Calculated properties

DFT (r2SCAN) gives NaAlAsH (P63mc) (at 12 GPa) a volume of 15.0 Å3/atom.

DFT (r2SCAN) gives AlInSSe2 (Cc, No. 9) a volume of 26.6 Å3/atom.

DFT-LDA predicts that K2Li3I5 (C2/m, No. 12) (remark: doubtful: this method may have relaxed the cell to another structure than the given one) has a volume of 30.7 Å3/atom.

r²SCAN+rVV10 predicts that YAl3Si2O10 (Pnn2, No. 34) has a volume of 11.9 Å3/atom.

HISS+SOC predicts that Sc2HfInC (P4/mmm, No. 123) (uniaxially strained by +0.5% along [110]) has a volume of 18.4 Å3/atom.

optB86b-vdW predicts that W2PtNi (Pmm2, No. 25) has a volume of 14.3 Å3/atom.

DFT (r2SCAN) predicts that AgTaCl6 (R-3, No. 148) (under 1 GPa) has a volume of 24.0 Å3/atom.

MACE-MPA-0 (machine-learned potential) predicts that CsCl-type PdIn has a volume of 17.8 Å3/atom.

DFT (r2SCAN) gives Be2PN3 (Cmc21) (at 2.5 GPa) a volume of 7.7 Å3/atom.

DFT-LDA predicts that Ba2AuCuP2 (P-6m2, No. 187) has a volume of 23.3 Å3/atom.

DFT-LDA predicts that LiCaCoH6 (F-43m, No. 216) has a volume of 8.0 Å3/atom.

DFT (r2SCAN) gives ZrAgAl (P-6m2) (+1.5% uniaxial strain along [0001]) a volume of 18.8 Å3/atom.

MACE-MPA-0 (machine-learned potential) gives Ti2AlCu (P4/mmm, No. 123) a volume of 15.1 Å3/atom.

DFT (PBEsol) gives BaSrTe2 (P4/mmm) (-1% uniaxial strain along [001]) a volume of 38.9 Å3/atom.

LC-ωPBE gives MgPb2SnSe2S2 (P2/m) a volume of 25.0 Å3/atom.

vdW-DF2 predicts that ScAgGa (P-6m2) has a volume of 20.2 Å3/atom.

DFT (r2SCAN) gives RbPbI3 (rubidium lead iodide) (I4/mcm, No. 140) a volume of 48.0 Å3/atom.

TM gives MgScNO (P4/mmm, No. 123) (under 12 GPa) a volume of 10.0 Å3/atom.

DFT (r2SCAN) gives Ta4Mo (R-3m) (+1.5% uniaxial strain along [11-20]) a volume of 17.6 Å3/atom.

DFT (r2SCAN) predicts that CaGa2Sb2O7 (R32, No. 155) has a volume of 15.9 Å3/atom.

MACE-MPA-0 (machine-learned potential) predicts that Pd3Cu2AuIn6 (R-3, No. 148) has a volume of 21.0 Å3/atom.

PET-OMAD-S (machine-learned potential) gives La2ZrN3 (P-3m1) a volume of 15.6 Å3/atom.

r²SCAN+D3(BJ) gives La2RhPd (Amm2, No. 38) a volume of 24.0 Å3/atom.

PET-OMat-S+D3(BJ) (machine-learned potential) predicts that CrSiTe3 (chromium silicon telluride) (R-3, No. 148) has a volume of 25.9 Å3/atom.

hybrid DFT (HSE06) predicts that L12 Ti3Al (Pm-3m) has a volume of 16.4 Å3/atom. When Ti3Al (P63/mmc) is measured, the volume is 16.72 Å³/atom (300 K, diffraction).

DFT (r2SCAN) predicts that Nb2WTiSi4 (Pmm2, No. 25) has a volume of 15.4 Å3/atom.

SevenNet-0 (machine-learned potential) predicts that PdCo8 (I4/mmm, No. 139) (under biaxial strain of +2% in the (001) plane) has a volume of 11.5 Å3/atom.

DFT (r2SCAN) gives TiGaSi (Cmcm, No. 63) (under biaxial strain of +2.4% in the (001) plane) a volume of 15.4 Å3/atom.

DFT (PBEsol) gives CdZnSi2SbP3 (P1) (at 4 GPa) a volume of 20.7 Å3/atom.

hybrid DFT (HSE06) gives In4BNP4 (R3m, No. 160) a volume of 20.6 Å3/atom.

DFT (r2SCAN) predicts that Al3Ga (Pm-3m, No. 221) has a volume of 16.1 Å3/atom.

DFT-LDA predicts that MgZn3O4 (P-4m2, No. 115) has a volume of 11.3 Å3/atom.